{"compound": "TaSbO4", "space_group": "C2/c", "method": "HSE06", "computed lowest direct bandgap [eV]": 3.54, "experimental value": "TaSbO4 (Pna21): band gap = 3.7 eV (powder, diffuse reflectance)"}